Calculated properties

zinc-blende AlN / WC / volume: 10.5 Å³/atom [experimental value: AlN (P63mc): volume 10.43 Å³/atom (diffraction)]
tetragonal SnP / PET-OMAD-S (machine-learned potential) / volume: 21.6 Å³/atom
WC-type HfS (P-6m2) / MACE-MPA-0 (machine-learned potential) / volume: 17.2 Å³/atom
trigonal Al2GaAs3 (P3m1, trigonal) / PET-MAD-S 1.6 (machine-learned potential) / volume: 22.9 Å³/atom
orthorhombic ordered Ta0.5Nb0.5MoSe4 (Pmm2, orthorhombic) / optB88-vdW / volume: 22.4 Å³/atom
Na3AgGe2S6 (P1) / r2SCAN meta-GGA / volume: 24.2 Å³/atom
cubic InAgK2Cl6 (Fm-3m, cubic) / PET-OMAD-S (machine-learned potential) / volume: 27.0 Å³/atom
CsO (Immm) / MACE-MPA-0 (machine-learned potential) / volume: 28.4 Å³/atom [experimental value: volume 26.11 Å³/atom (diffraction)]
Li2TaNbO6 (R3) / DFT (PBE) / volume: 10.8 Å³/atom
NiCu2 (Fm-3m) / SevenNet-l3i5 (machine-learned potential) / volume: 13.7 Å³/atom
tetragonal FeNaAs (P4/nmm, tetragonal) / MACE-MPA-0 (machine-learned potential) / volume: 16.7 Å³/atom
hexagonal LiSe (P6_3/mmc, hexagonal) / r2SCAN meta-GGA / volume: 19.3 Å³/atom